Task: estimate the PBEsol result for TaW₅ in Cmmm, no. 65 (under 3 GPa) (remark: without LO-TO splitting).
Answer: highest Γ-point phonon frequency 223 1/cm

Task: estimate the r2SCAN result for CaMgF₄ in I4₁/a, no. 88 (remark: without LO-TO splitting).
Answer: highest Γ-point phonon frequency 517 1/cm

Task: estimate the SevenNet-l3i5 (machine-learned potential) result for SrLi₂O₂ in I4₁/amd, no. 141 (remark: without LO-TO splitting).
Answer: highest Γ-point phonon frequency 758 1/cm

Task: estimate the HSE12s result for SrCa2Ga in P4/mmm (remark: without LO-TO splitting).
Answer: highest Γ-point phonon frequency 165 1/cm

Task: estimate the PBEsol result for lithium hydrogen difluoride in R3̄m, no. 166 (remark: doubtful: two programs disagree under PBEsol; without LO-TO splitting).
Answer: highest Γ-point phonon frequency 1703 1/cm

Q: What does HSE06 give for Ta₃AuZn₂ in P4/mmm, no. 123 (same cell size and shape as Ta₃CuZn₂) (remark: without LO-TO splitting)?
A: The highest Γ-point phonon frequency is 256 1/cm.

Q: What does PBEsol give for Cd₄S₃Se in I4/mmm, no. 139 (remark: without LO-TO splitting)?
A: The highest Γ-point phonon frequency is 246 1/cm.

Q: What does PBEsol give for Zn₅Se₃STe in Cm, no. 8 (remark: without LO-TO splitting)?
A: The highest Γ-point phonon frequency is 308 1/cm.

Q: What does PET-OMat-S (machine-learned potential) give for Ca2RhCuGa in Imm2 (at 1 GPa) (remark: without LO-TO splitting)?
A: The highest Γ-point phonon frequency is 223 1/cm.

Task: estimate the PBEsol result for Mg2C in Fm-3m (+3% biaxial strain in the (001) plane) (remark: without LO-TO splitting).
Answer: highest Γ-point phonon frequency 378 1/cm

Task: estimate the PBEsol result for Ca2MoO5 in C2 (at 6 GPa) (remark: without LO-TO splitting).
Answer: highest Γ-point phonon frequency 814 1/cm

Task: estimate the r2SCAN result for Sc₄As₃S in Cmmm, no. 65 (biaxial ε∥ = +1%, (001) plane) (remark: without LO-TO splitting).
Answer: highest Γ-point phonon frequency 283 1/cm

Task: estimate the rVV10 result for CoAsO₄ in C2/m, no. 12 (under 2 GPa) (remark: without LO-TO splitting).
Answer: highest Γ-point phonon frequency 631 1/cm

Task: estimate the MACE-MPA-0 (machine-learned potential) result for La₂P in I4₁/amd, no. 141 (remark: without LO-TO splitting).
Answer: highest Γ-point phonon frequency 232 1/cm

Q: What does PBEsol give for Ca2SnF8 in C2/m (+1.5% shear strain between [010] and [001]) (remark: without LO-TO splitting)?
A: The highest Γ-point phonon frequency is 604 1/cm.

Task: estimate the PBEsol result for WC-type niobium mononitride (remark: without LO-TO splitting).
Answer: highest Γ-point phonon frequency 547 1/cm

Q: What does HSE06 give for MgTiCuZn in F4̄3m, no. 216 (remark: without LO-TO splitting)?
A: The highest Γ-point phonon frequency is 286 1/cm.

Q: What does PBEsol give for HfV₂O in Cmmm, no. 65 (remark: without LO-TO splitting)?
A: The highest Γ-point phonon frequency is 469 1/cm.

Task: estimate the MACE-MPA-0 (machine-learned potential) result for In₄Au₄BiSb₃ in P4̄3m, no. 215 (same cell size and shape as In₄Ni₄BiSb₃) (remark: without LO-TO splitting).
Answer: highest Γ-point phonon frequency 206 1/cm

Q: What does MACE-MPA-0 (machine-learned potential) give for TiPd₄ in I4/m, no. 87 (remark: without LO-TO splitting)?
A: The highest Γ-point phonon frequency is 191 1/cm.

Q: What does r2SCAN+D3(BJ)-ATM give for B₂PAs in P4̄m2, no. 115 (under 16 GPa) (remark: without LO-TO splitting)?
A: The highest Γ-point phonon frequency is 844 1/cm.

Task: estimate the PET-OMat-S (machine-learned potential) result for Li₂AgIrCl₆ in P3̄m1, no. 164 (remark: without LO-TO splitting).
Answer: highest Γ-point phonon frequency 344 1/cm

Q: What does r2SCAN+D3(BJ) give for YHgO₆I in P312, no. 149 (same cell size and shape as AcHgO₆I) (remark: without LO-TO splitting)?
A: The highest Γ-point phonon frequency is 632 1/cm.

Task: estimate the r2SCAN result for NiPtAl₂ in P4/mmm, no. 123 (under uniaxial strain of -1.6% in the [001] direction) (remark: without LO-TO splitting).
Answer: highest Γ-point phonon frequency 342 1/cm

Task: estimate the r2SCAN result for Ti2CuAg3 in P-6m2 (+0.75% biaxial strain in the (11-20) plane) (remark: without LO-TO splitting).
Answer: highest Γ-point phonon frequency 212 1/cm

Task: estimate the PET-MAD-S 1.6 (machine-learned potential) result for Ba2AuCu2 in R-3m (remark: without LO-TO splitting).
Answer: highest Γ-point phonon frequency 165 1/cm

Q: What does CHGNet 0.3.0 (machine-learned potential) give for RbNaCdF₆ in P312, no. 149 ([112̄0], [0001] shear strain component = +4.5%) (remark: without LO-TO splitting)?
A: The highest Γ-point phonon frequency is 322 1/cm.

Task: estimate the rev-vdW-DF2 result for h-boron nitride in P6₃/mmc, no. 194 (biaxial ε∥ = +2.4%, (0001) plane) (remark: without LO-TO splitting).
Answer: highest Γ-point phonon frequency 1216 1/cm
Experimentally, unstrained BN (hexagonal, AA' stacking, P63/mmc) has a highest zone-centre phonon of 1366 cm⁻¹ (Raman spectroscopy).

Q: What does r2SCAN+D3(BJ) give for LiBrF2 in P63/mmc (remark: without LO-TO splitting)?
A: The highest Γ-point phonon frequency is 532 1/cm.

Task: estimate the r2SCAN result for Zn₂STe in P3m1, no. 156 ((112̄0) in-plane biaxial strain of +2.4%, no out-of-plane cell relaxation) (remark: without LO-TO splitting).
Answer: highest Γ-point phonon frequency 309 1/cm

Q: What does PBEsol give for Ca3Cu2Zn2P4 in P-3m1 (remark: without LO-TO splitting)?
A: The highest Γ-point phonon frequency is 313 1/cm.

Task: estimate the PBEsol result for platinum trifluoride in R3̄c, no. 167 (remark: without LO-TO splitting).
Answer: highest Γ-point phonon frequency 513 1/cm